La5RuSe4 (space group I4/m); PET-OMat-S (machine-learned potential); E_f -1.62 eV/atom
trigonal PtY3Zn2 (space group P-3m1); r2SCAN meta-GGA; lattice constant a 4.977 Å; length of lattice vector c 6.140 Å; density 7.471 g cm⁻³; average nearest-neighbor distance 3.011 Å
monoclinic Ba4ClFN4 (space group C2); DFT (PBEsol); average DOS within approximately ±0.2 eV of the Fermi level 0.436 states/eV per atom
Ba2SnTiO6 (space group Fm-3m), -3% uniaxial strain along [110]; HSE06 hybrid DFT; calculated bandgap energy 4.64 eV
Pb2FeBiO6 (space group Fm-3m); r2SCAN meta-GGA (remark: doubtful); largest single-site spin moment (m_max) 4.034 μ_B
monoclinic Al8IrRh5 (space group P2/m), (001) in-plane biaxial strain of +0.75%; PET-OMat-S (machine-learned potential); mean atomic volume 15.1 Å³/atom
tetragonal Ag5Au2 (space group I4/mmm); MS-B86bl (remark: doubtful: the k-mesh, or the interpolation on it, may be too coarse); average DOS within approximately ±0.2 eV of the Fermi level 0.235 states/eV per atom
trigonal GaInP2 (space group P3m1); GLLB-SC; average electron effective mass 0.19 m_0 [observed: GaInP2 (alloy, F-43m): electron mass = 0.092 m_e (film, optically detected cyclotron resonance)]
In4Ga2Se5S (space group P3m1), at 4 GPa; HSE06+D3; calculated bandgap energy 1.34 eV
monoclinic Al2Ti2W (space group C2/m), at 15 GPa; HSE06 hybrid DFT; average DOS within approximately ±0.2 eV of the Fermi level 0.452 states/eV per atom
simple cubic silicon, (001) in-plane biaxial strain of +1.5%; PET-MAD-S 1.6 (machine-learned potential); strain energy 5.659 meV/atom; mean in-plane stress (negative in compression) 3.694 GPa
hexagonal Al6MnSi2 (space group P-62m); r2SCAN meta-GGA; elastic stiffness coefficient c33 128.1 GPa; elastic stiffness coefficient c44 68.72 GPa; VRH Poisson's ratio 0.252; longitudinal acoustic velocity (polycrystalline average) 7.470 km s⁻¹; vt (polycrystal) 4.300 km s⁻¹; elastic Debye temperature θD 574.9 K
monoclinic Ag2Au2BaSe8Sn2Sr (space group P2); DFT (PBEsol); mean atomic volume 27.0 Å³/atom
tetragonal HZO (HfZrO4) (space group P-4m2), (001) in-plane biaxial strain of +2.4%; rev-vdW-DF2 (remark: doubtful); hole effective mass mh* harmonically averaged over directions 1.354 m_0
CaCu3PdZn2 (space group Fmm2), +1.6% biaxial strain in the (001) plane, other dimensions held; vdW-DF (remark: doubtful); average DOS within approximately ±0.2 eV of the Fermi level 0.356 states/eV per atom
monoclinic Cd2Hg2S2Se3Zn (space group Cm), (100) in-plane biaxial strain of +1%; GW (G0W0 from r²SCAN); calculated direct gap Eg,dir 0.859 eV
RbAgSiCl6 (space group P312); DFT (PBEsol); density 2.787 g cm⁻³; average nearest-neighbor distance 2.392 Å; lattice constant a 6.568 Å; length of lattice vector c 6.925 Å; mean distance between the Cl site and its first-shell neighbors 2.224 Å
tetragonal AgIn2MnTe4 (space group I-42m), (001) in-plane biaxial strain of -1.5%; HSEsol; largest single-site spin moment (m_max) 4.370 μ_B
Ti6CrSb2 (space group Amm2), -2% uniaxial strain along [001]; PBEsol+DMFT; long-time d-shell moment in the paramagnet (maximum over sites) 0.220 μ_B; largest unscreened (instantaneous) d-shell local moment 1.968 μ_B; quasiparticle mass renormalization 1.243
TiAlMo5 (space group Fmm2), at 3 GPa; HSE06 hybrid DFT; mean atomic volume 15.2 Å³/atom
monoclinic Au6CuIn2 (space group C2/m); r2SCAN meta-GGA; density 15.32 g cm⁻³; average nearest-neighbor distance 2.801 Å; lattice constant a 9.427 Å; b-axis length 4.006 Å; length of lattice vector c 8.944 Å; β (conventional cell) 108.8 degrees
orthorhombic RhSSb (space group Pmn21), under uniaxial strain of +1.5% in the [100] direction, other dimensions fixed; HSE06 hybrid DFT; calculated direct gap Eg,dir 1.596 eV
monoclinic Ge4SeTe3 (space group Pm), -0.8% strain applied along the [100] axis; rev-vdW-DF2; hole effective mass mh* harmonically averaged over directions 0.135 m_0; strain energy 0.241 meV/atom; longitudinal stress in uniaxial tension (+) or compression (−) -0.323 GPa
Mn2V2O7 (space group C2/c); DFT (PBEsol); net spin moment 0.91 μ_B/atom